Formula, Space group, System, Theory, Remark, Calculated Eg [eV], measured
zircon-type erbium vanadate, -, -, r2SCANh, 4f levels left out, 4.25, -
α-trimagnesium dibismuthide, -, -, B3LYP, -, 0.56, "Mg3Bi2 (amorphous): optical gap = 0.26 eV (film, 85 K, as deposited, unannealed, optical absorption)"
Sr₂Bi₂O₅, Pnma, -, HSEsol, -, 3.16, -
alpha-tellurium(IV) oxide, -, r2SCAN-optimized structure, DD-RSH-CAM with spin-orbit coupling, -, 4.82, optical gap = 3.75 eV (α)
otavite (CdCO3), R-3c, -, r2SCAN0, -, 5.97, -
Ru₂Ge₃, P4̄c2, -, HSE06+D3, -, 0.73, "band gap = 0.34 eV (tetragonal high-temperature phase, high-temperature phase, gap derived from resistivity, resistivity vs temperature)"
InSb₂Se₄Br, C2/m, -, LAK, -, 1.36, band gap = 1.35 eV (UV-vis diffuse reflectance)
Pr3Ga3Ge2O10S3, P-62c, -, HSE06, 4f levels left out, 4.57, -